First-principles data

LDA gives InGa2N3 (No. 44) (P = 7.5 GPa) a volume per atom of 12 Å^3/atom.
r2SCAN predicts that NiSnO3 (No. 148) (-0.75% strain applied along the [11-20] axis) has a volume per atom of 11 Å^3/atom.
r²SCAN+rVV10 gives ScNbO4 (No. 36) a volume per atom of 12 Å^3/atom.
r²SCAN+D3(BJ)-ATM gives AgCd2AlTe4 (No. 121) (-1.5% isotropic strain within the (001) plane) a volume per atom of 32 Å^3/atom.
PET-OMAD-S (machine-learned potential) gives AgSnF6 (No. 2) (+3% isotropic strain within the (001) plane) a volume per atom of 16 Å^3/atom. Measurements on unstrained AgSnF6 (P-1) find a volume of 14.73 Å³/atom (diffraction).
r2SCAN gives LuCoF6 (No. 148) a volume per atom of 14 Å^3/atom.
MACE-MPA-0 (machine-learned potential) predicts that V5Ge (Cmmm) (at 10 GPa) has a volume per atom of 13 Å^3/atom.
PBEsol gives BaSr3O4 (Pm-3m) (+2% biaxial strain in the (001) plane) a volume per atom of 18 Å^3/atom.
LDA predicts that Sc2PSe (No. 12) has a volume per atom of 18 Å^3/atom.
B3LYP gives ordered Hg0.25Mg0.75S0.75Se0.25 (No. 160) a volume per atom of 25 Å^3/atom.
PBEsol gives SrMgSe2 (No. 166) (+0.5% isotropic strain within the (0001) plane) a volume per atom of 25 Å^3/atom.
SevenNet-0 (machine-learned potential) gives Ag2PbS3 (Cmc21) a volume per atom of 26 Å^3/atom.
PET-OMat-S (machine-learned potential) predicts that In2AlPTe3 (Cm) has a volume per atom of 32 Å^3/atom.
PBEsol predicts that IrNiGe (No. 129) has a volume per atom of 13 Å^3/atom.
HSEsol+SOC gives TaRh2 (No. 65) (+1.6% isotropic strain within the (001) plane) a volume per atom of 15 Å^3/atom.
SevenNet-0 (machine-learned potential) gives ordered YHf0.75Zr0.25Sb (No. 12) a volume per atom of 25 Å^3/atom.
MACE-MPA-0 (machine-learned potential) gives Ti2AlN MAX phase (-2% strain applied along the [1-100] axis) a volume per atom of 13 Å^3/atom.
MACE-MPA-0 (machine-learned potential) gives MgIn3O (Pm-3m) a volume per atom of 20 Å^3/atom.
PBEsol predicts that Fr5HBr4 (No. 87) has a volume per atom of 47 Å^3/atom.
M06-SX gives Sr2AuAs (R-3m) a volume per atom of 33 Å^3/atom.
PBEsol predicts that Ta5Pd2 (No. 139) (+2.4% isotropic strain within the (001) plane) has a volume per atom of 17 Å^3/atom.
r²SCAN+rVV10 gives V2Co3 (No. 139) (P = 4 GPa) a volume per atom of 11 Å^3/atom.
TPSS gives Li2SnO3 (Cmmm) a volume per atom of 11 Å^3/atom.
PET-OMat-S (machine-learned potential) gives B1 ZrN (-3% isotropic strain within the (111) plane) a volume per atom of 12 Å^3/atom. In the lab, unstrained ZrN (Fm-3m) shows a volume of 11.99 Å³/atom (diffraction).